Al6 Ti1 W1 (C2/m), -0.5% [100] uniaxial strain; r2SCAN; lattice constant a: 9.160 Å; lattice constant b: 3.782 Å; lattice constant c: 7.624 Å; density: 5.425 g/cm³; mean distance to the nearest neighbour: 2.682 Å; shortest distance from Ti to its first shell of neighbours: 2.682 Å
titanium triselenide (Cmcm); r2SCAN+D3(BJ); lattice constant a: 5.309 Å; lattice constant b: 18.54 Å; lattice constant c: 3.549 Å; density: 5.414 g/cm³; mean distance to the nearest neighbour: 2.453 Å; shortest distance from Se to its first shell of neighbours: 2.318 Å
Rh4InAl3 (P4/mmm), -2% biaxial strain in the (001) plane; r2SCAN; lattice constant a: 4.182 Å; lattice constant c: 6.388 Å; density: 9.026 g/cm³; mean distance to the nearest neighbour: 2.604 Å; shortest distance from Al to its first shell of neighbours: 2.575 Å; longest distance from Al to its first shell of neighbours: 3.194 Å
Ta3Nb4Fe (P4/mmm), spins alternating (001) planes; PBEsol (remark: doubtful: differences from other cells or methods may come from unequal k-meshes, smearings or other settings); lattice constant a: 3.211 Å; lattice constant c: 12.91 Å; density: 12.10 g/cm³; mean distance to the nearest neighbour: 2.764 Å
SnSe2 (R3m), at 0.5 GPa; r2SCAN+D3(BJ); lattice constant a: 3.782 Å; lattice constant c: 17.88 Å; density: 6.223 g/cm³; mean distance to the nearest neighbour: 2.770 Å; mean distance from the Sn site to its 6 nearest neighbours: 2.771 Å [experimental value: SnSe2 (trigonal, P-3m1) at ambient pressure: density 6.01 g/cm³]
Ge3 Mg4 Se5 Te2 (R3m), -1% biaxial strain parallel to (0001); HSE06; lattice constant a: 3.967 Å; lattice constant c: 68.96 Å; density: 5.117 g/cm³; mean distance to the nearest neighbour: 2.792 Å; shortest distance from Se to its first shell of neighbours: 2.754 Å; longest distance from Se to its first shell of neighbours: 2.826 Å
alpha-nickel(II) molybdate, +0.8% biaxial strain parallel to (100); HSE06; lattice constant a: 9.549 Å; lattice constant b: 8.855 Å; lattice constant c: 7.691 Å; density: 4.905 g/cm³; mean distance to the nearest neighbour: 1.821 Å; shortest distance from Ni to its first shell of neighbours: 2.005 Å [experimental value: NiMoO4 (C2/m): a = 9.566, b = 8.734, c = 7.649 Å (single crystal, 298 K, X-ray diffraction, on the paper's own axes)]
In1 O4 Sc1 Zn1 (R3m), +2% biaxial strain parallel to (0001); r2SCAN; lattice constant a: 3.480 Å; lattice constant c: 25.99 Å; density: 5.284 g/cm³; mean distance to the nearest neighbour: 2.049 Å; shortest distance from Zn to its first shell of neighbours: 1.971 Å; longest distance from Zn to its first shell of neighbours: 2.064 Å